At the PBEsol+SOC level, Ir3V2 in I4/mmm shows an electronic DOS in a window of about ±0.2 eV centered on the Fermi energy of 1.480 states/eV per atom. At the r2SCAN meta-GGA level, Zr2GaP in R-3m shows a formation enthalpy of -1.06 eV/atom. At the DFT (PBEsol) level, Pd2NbTi in P4/mmm shows an atomic volume of 15.3 Å^3/atom. According to DFT-LDA, hexagonal SnMn3 in P63/mmc (remark: doubtful: it includes the strain energy of another functional's geometry) has a formation enthalpy of 0.57 eV/atom. At the r2SCAN+SOC level, Sn3SiGe4 in Cm (+3% uniaxial strain along [001]) shows an electronic DOS in a window of about ±0.2 eV centered on the Fermi energy of 0.082 states/eV per atom. According to DFT (PBEsol), open-framework elemental silicon (Si24) (+1% biaxial strain parallel to (010)) has an atomic volume of 21.9 Å^3/atom. When unstrained Si (Fd-3m) is measured, the volume is 20.02 Å³/atom (diffraction). At the r2SCAN meta-GGA level, ordered Ga0.5Al0.5N in I-42d shows a length of lattice vector a of 4.434 Å, a lattice parameter c of 8.877 Å, a volumetric mass density of 4.747 g/cc, a ⟨d_NN⟩ of 1.904 Å, a shortest center-to-vertex distance in the N coordination polyhedron of 1.887 Å and a longest N–X distance (X = first-shell neighbor) of 1.956 Å. According to r2SCAN meta-GGA, beta-V2N in P-31m (remark: without LO-TO splitting) has an ω_max(Γ) of 672 cm-1. According to r2SCAN+rVV10, SnRh2Ba in R-3m has a formation enthalpy of -0.48 eV/atom. At the HSE06 hybrid DFT level, InAuAt4 in I-4 (keeping the AgInAt4 lattice) shows a theoretical minimum direct energy gap of 1.737 eV. According to SCAN, Ga5AlN4P2 in P3m1 has an electronic DOS in a window of about ±0.4 eV centered on the Fermi energy of 0.048 states/eV per atom. At the r2SCAN meta-GGA level, V8N in Fm-3m shows a lowest zone-center optical phonon frequency (negative if imaginary) of -97.55 cm-1. According to HSE06+D3(BJ), Pt3S2Se4 in P-3m1 (remark: doubtful: it relaxed to a cell whose proportions differ from the given one's by over 8%) has an atomic volume of 18.3 Å^3/atom. According to GFN1-xTB (tight binding), PbGe8Si3 in P3m1 (under 1 GPa pressure) has a lowest zone-center optical phonon frequency (negative if imaginary) of 16.98 cm-1. At the HSE06 hybrid DFT level, B2NAs in R3m (remark: doubtful) shows a theoretical minimum direct energy gap of 0.701 eV. At the r2SCAN+rVV10 level, PbZrCaO5 in P-1 (+2.4% axial strain in the [100] direction) shows a theoretical electronic band gap of 1.95 eV.